rVV10 predicts that Xe [#229] has a computed direct gap E_g,dir of 5.712 eV. When Xe (fcc, Fm-3m) is measured, the band gap is 9.3 eV.

HSEsol gives HfZrTiO6 [#156] a computed direct gap E_g,dir of 3.570 eV.

HSE gives Na2SiMoN4 [#82] (+4.5% biaxial strain parallel to (001), zero out-of-plane strain) a computed direct gap E_g,dir of 3.518 eV, a direction-averaged hole mass m_h (harmonic mean) of 1.685 m_0, a total energy per atom referenced to zero strain of 27.85 meV/atom and a mean in-plane stress (negative in compression) of 6.521 GPa.

GLLB-SC predicts that wurtzite GaP [P63mc] has a computed direct gap E_g,dir of 2.219 eV. When GaP (P63mc) is measured, the band gap is 2.19 eV (nanostructure, film, 10 K, photoluminescence excitation).

HSE gives MgSn5Se6 [#12] (+1.8% shear deformation between [100] and [010]) a computed direct gap E_g,dir of 0.621 eV, a total energy per atom referenced to zero strain of 0.523 meV/atom and a τ of 0.390 GPa.

r²SCAN gives GeSi3 [#156] (lattice parameters set to SnSi3 values) a computed direct gap E_g,dir of 0.723 eV.

GW (G₀W₀@r2SCAN) gives Rb2TaSBr5 [#107] a computed direct gap E_g,dir of 3.963 eV.

r2SCAN+D3(BJ) predicts that Te2Se [#186] (relaxed from Cmc2_1) has a computed direct gap E_g,dir of 0.660 eV.